trigonal Al3P2As (P3m1), -2.4% biaxial strain in the (0001) plane, other dimensions held / PW91 / energy relative to the unstrained structure 15.89 meV atom⁻¹ / mean in-plane stress σ∥ (positive = tensile) -5.136 GPa
CsCl-type LaZn (Pm-3m), -3% biaxial strain in the (111) plane / DFT-PBEsol / lowest q = 0 optical phonon frequency ν_opt (minus sign if imaginary) 114.5 1/cm
tetragonal V2O5 (vanadium pentoxide) (I4/mmm), at 12 GPa / DFT-PBE / average DOS within approximately ±0.2 eV of the Fermi level 0.274 states/eV per atom
orthorhombic TaVO4 (Pmn2_1) / DFT-PBEsol / average DOS within approximately ±0.4 eV of the Fermi level 0.404 states/eV per atom / near-EF spin polarization 67.82 %
monoclinic W3Re (P2/m) / DFT-PBEsol / volume 15.4 A^3/atom
monoclinic InGaScAlO6 (Cm) / DFT-HSE06 / calculated minimum direct band gap 4.381 eV
Ba2OTe (P3m1), at 4.5 GPa / DFT-PBE / lattice parameter a 4.379 Å / cell length c 8.386 Å / calculated density 4.987 g/cm3 / average nearest-neighbor distance ⟨dNN⟩ 2.713 Å / minimum distance from Te to its nearest neighbors 3.168 Å / longest Te–X distance (X = first-shell neighbor) 3.200 Å
orthorhombic La2ScNb (Pmm2) / DFT-PBE / enthalpy of formation 0.44 eV atom⁻¹
orthorhombic InB5N6 (Amm2) / r2SCAN+rVV10 (remark: doubtful) / harmonic mean of the directional hole effective masses 0.843 mₑ
rock-salt zirconium nitride (Fm-3m), +3% biaxial strain in the (110) plane / SevenNet-l3i5 (machine-learned potential) / energy relative to the unstrained structure 26.67 meV atom⁻¹ / mean in-plane stress σ∥ (positive = tensile) 11.07 GPa
monoclinic Co3IrSiGe (Pm) / DFT-PBE / volume 12.0 A^3/atom
diamond cubic Si (Fd-3m) / DFT-PBE / volume 20.4 A^3/atom; vs experiment: volume 20.02 Å³/atom (diffraction)
zinc-blende Si0.5Ge0.5 / optB88-vdW / Voigt–Reuss–Hill shear modulus 56.15 GPa / Young's modulus E in the Hill approximation 133.4 GPa / relative total energy (Pmm2 phase taken as zero) 4.74 meV atom⁻¹
InAlSb2 (P-4m2) / GW (G0W0 from PBE) / calculated minimum direct band gap 1.105 eV
TaMo2S5Se, sheet / optB88-vdW (remark: doubtful) / work function φ 5.99 eV
orthorhombic Fe2CoNi (Pmmm), +1% biaxial strain in the (100) plane / DFT-PBE / average DOS within approximately ±0.2 eV of the Fermi level 1.020 states/eV per atom / mean Fermi velocity ⟨vF⟩ 2.963 10⁵ m/s / near-EF spin polarization -47.66 % / maximum local spin moment 2.555 μ_B